Computed values

We ran MACE-MPA-0 (machine-learned potential) on AgCdPO<sub>4</sub> (space group Cmcm, orthorhombic) and found that its volume per atom is 13.1 Å³/atom.
We ran WC on rock-salt YP and found that its volume per atom is 22.0 Å³/atom. Experiment gives it a volume of 22.69 Å³/atom (diffraction).
We ran GGA-PBEsol on Zr2Ir (space group I4/mcm) and found that its volume per atom is 19.6 Å³/atom.
We ran MACE-MPA-0 (machine-learned potential) on B8AsP3Sb4 (space group I-4m2) and found that its volume per atom is 15.2 Å³/atom.
When rock-salt RbCl (space group Fm-3m, cubic) is calculated with PET-OMat-S+D3(BJ) (machine-learned potential), the volume per atom is 35.8 Å³/atom. As measured, it has a volume of 35.63 Å³/atom (diffraction).
We ran r²SCAN on rock-salt ZrN (space group Fm-3m, cubic) and found that its volume per atom is 12.1 Å³/atom. In experiments on ZrN (Fm-3m), the volume is 11.99 Å³/atom (diffraction).
We ran GGA-PBE on Ta<sub>2</sub>N (space group P-3m1, trigonal) and found that its volume per atom is 13.6 Å³/atom.
When SiGe (space group Ama2, orthorhombic) is calculated with GGA-PBEsol, the volume per atom is 21.4 Å³/atom.
We ran GGA-PBEsol on orthorhombic Ag<sub>2</sub>Se and found that its volume per atom is 19.1 Å³/atom. Measurements on it find a volume of 19.86 Å³/atom (290 K, diffraction).
We ran PBE+U+D3(BJ) on zinc-blende ZnS and found that its volume per atom is 19.6 Å³/atom. Experimentally, it has a volume of 20.51 Å³/atom (diffraction).
We ran PET-OMat-S+D3(BJ) (machine-learned potential) on ilmenite-type SnCdO<sub>3</sub> and found that its volume per atom is 13.3 Å³/atom.
When Ni<sub>2</sub>GeSi (space group Pmc2<sub>1</sub>, orthorhombic) is calculated with GGA-PBEsol, the volume per atom is 12.5 Å³/atom.
We ran PET-OMat-S (machine-learned potential) on AlZnIr<sub>4</sub>B<sub>4</sub> (space group C2/m, monoclinic) (remark: doubtful: it relaxed to a cell whose proportions differ from the given one's by over 8%) and found that its volume per atom is 11.3 Å³/atom.
When BeNaAs (space group P6<sub>3</sub>/mmc, hexagonal) is calculated with GGA-PBEsol, the volume per atom is 18.6 Å³/atom. In experiments on it, the volume is 18.85 Å³/atom (diffraction).
We ran GGA-PBEsol on SnPb<sub>4</sub>Se<sub>5</sub> (space group R-3m, rhombohedral) and found that its volume per atom is 28.0 Å³/atom.
When Al5Sb3As2 (space group Imm2) is calculated with GGA-PBEsol, the volume per atom is 26.6 Å³/atom.
When YGaO3 (space group R3c) is calculated with GGA-PBEsol, the volume per atom is 11.2 Å³/atom.
When PbSiGe<sub>2</sub> (space group R3m, rhombohedral) is calculated with PET-OMat-S (machine-learned potential), the volume per atom is 27.3 Å³/atom.
We ran MACE-MPA-0 (machine-learned potential) on SbAs (space group R3m, rhombohedral) and found that its volume per atom is 27.3 Å³/atom. In the lab, SbAs (R-3m) shows a volume of 25.35 Å³/atom (diffraction).
When Tl<sub>3</sub>AsSe<sub>2</sub>S (space group Cm, monoclinic) is calculated with r²SCAN, the volume per atom is 29.4 Å³/atom.
We ran GGA-PBE on InAl<sub>3</sub>Cd<sub>2</sub>O<sub>8</sub> (space group R-3m, rhombohedral) and found that its volume per atom is 11.7 Å³/atom.
We ran GGA-PBEsol on ZrS2 (space group P21/c) and found that its volume per atom is 19.9 Å³/atom.
When CSi3 (space group R-3) is calculated with GGA-PBE (remark: doubtful: the cells may differ in a second way, such as a distortion that only some of them made, so their differences needn't come from the stated change), the volume per atom is 13.6 Å³/atom.
We ran PET-OMat-S (machine-learned potential) on Pb2SiGeSn2 (space group P3m1) and found that its volume per atom is 33.7 Å³/atom.